Calculated properties

tetragonal LaCuTa2O7Cl (P4/mmm) was studied in SevenNet-l3i5 (machine-learned potential), where its atomic volume equals 15.0 Å³ per atom.
tetragonal Au2SnSb (P4/mmm) was studied in optB88-vdW, where its atomic volume equals 24.4 Å³ per atom.
Within GGA-PBEsol, orthorhombic Hf2FeCoNi2GaAl (Pmm2) is found to have an atomic volume of 13.4 Å³ per atom.
In experiments on ZrPtSi (Pnma), the volume is 16.17 Å³/atom (295 K, diffraction). Within PET-OMat-S (machine-learned potential), hexagonal ZrPtSi (P63mc) is found to have an atomic volume of 17.3 Å³ per atom.
Within PET-MAD-S 1.6 (machine-learned potential), orthorhombic LaLu5IrTe2 (Amm2) is found to have an atomic volume of 26.2 Å³ per atom.
orthorhombic RbH2I (Pmmn) was studied in rev-vdW-DF2 (remark: doubtful), where its atomic volume equals 28.8 Å³ per atom.
trigonal TiSn2NbSe8 (P3m1) was studied in DFT-LDA, where its atomic volume equals 22.5 Å³ per atom.
Within HSE06+D3, BClBrI (P21/m) (-0.5% biaxial strain in the (010) plane) is found to have an atomic volume of 36.4 Å³ per atom.
When TeO2 (P41212) is measured, the volume is 14.66 Å³/atom (diffraction). Within GGA-PBEsol, orthorhombic TeO2 (Fdd2) is found to have an atomic volume of 15.4 Å³ per atom.
Within WC, cubic RbPbRhF6 (F-43m) is found to have an atomic volume of 14.6 Å³ per atom.
Within SCAN, cubic Ba2LuBiO6 (Fm-3m) is found to have an atomic volume of 15.5 Å³ per atom.
Within GFN1-xTB (tight binding), rhombohedral ordered Ga0.75Al0.25As0.75Sb0.25 (R3m) (-1.2% (0001) biaxial strain) is found to have an atomic volume of 24.2 Å³ per atom.
triclinic C2H14F4O5TeZr (P-1) was studied in HSE06+D3(BJ), where its atomic volume equals 9.9 Å³ per atom.
When unstrained Bi2O2Se (I4/mmm) is measured, the volume is 18.49 Å³/atom (diffraction). Within PET-OMat-S (machine-learned potential), tetragonal Bi2O2Se (I4/mmm) (-2.4% axial strain in the [100] direction) is found to have an atomic volume of 18.9 Å³ per atom.
rhombohedral TiNb5Si3 (R3) was studied in r2SCAN meta-GGA, where its atomic volume equals 17.6 Å³ per atom.
Within MACE-MPA-0 (machine-learned potential), hexagonal Hf2CoAl3 (P63/mmc) is found to have an atomic volume of 16.2 Å³ per atom.